{"formula": "Zr3InC", "sg": "Cmcm", "xc": "DFT-r2SCAN", "bulk modulus [GPa]": 129}
{"formula": "L12 HfRh3", "xc": "DFT-r2SCAN", "atomic volume [A^3/atom]": 15, "experimental value": "volume 14.96 Å³/atom (diffraction)"}
{"formula": "Ag2HgSnTe4", "sg": "I-4", "case": "(101) surface, slab: large", "xc": "the study of adsorption in HSE06 (starting from r²SCAN+rVV10's structures)", "CO adsorption energy (HSE06) [eV]": -0.14}
{"formula": "ZnHf6N3", "sg": "P2_1/m, no. 11", "xc": "DFT-HSE06", "calculated band gap [eV]": 0.0}
{"formula": "α-stannous tungstate", "case": "(010) facet", "xc": "DFT-r2SCAN", "adsorption energy of atomic hydrogen on a surface anion [eV]": 0.06}
{"formula": "ZrCoSn", "sg": "P-62m, no. 189", "case": "(11-21) facet", "xc": "DFT-r2SCAN", "remark": "on the ZrCo side of (11−21), N next to Co and Zr, H to Co", "r2SCAN E_act for NH3_ads dissociation [eV]": 0.77, "TS energy for NH3 bond scission calculated with the r2SCAN meta-GGA [eV]": -0.414}
{"formula": "Sc4C2As", "sg": "Cmcm", "xc": "DFT-r2SCAN", "crystallographic density Dx [g cm⁻³]": 4.10, "ΔE vs. competing phases [meV atom⁻¹]": -32, "cohesive energy Ec [eV per atom]": 5.83, "electronic density of states at the Fermi level N(EF) [per eV per atom]": 0.17}
{"formula": "BiScTe3", "sg": "R3m, no. 160", "xc": "r²SCAN+D4", "sliding energy barrier [meV/Å^2]": 2.45}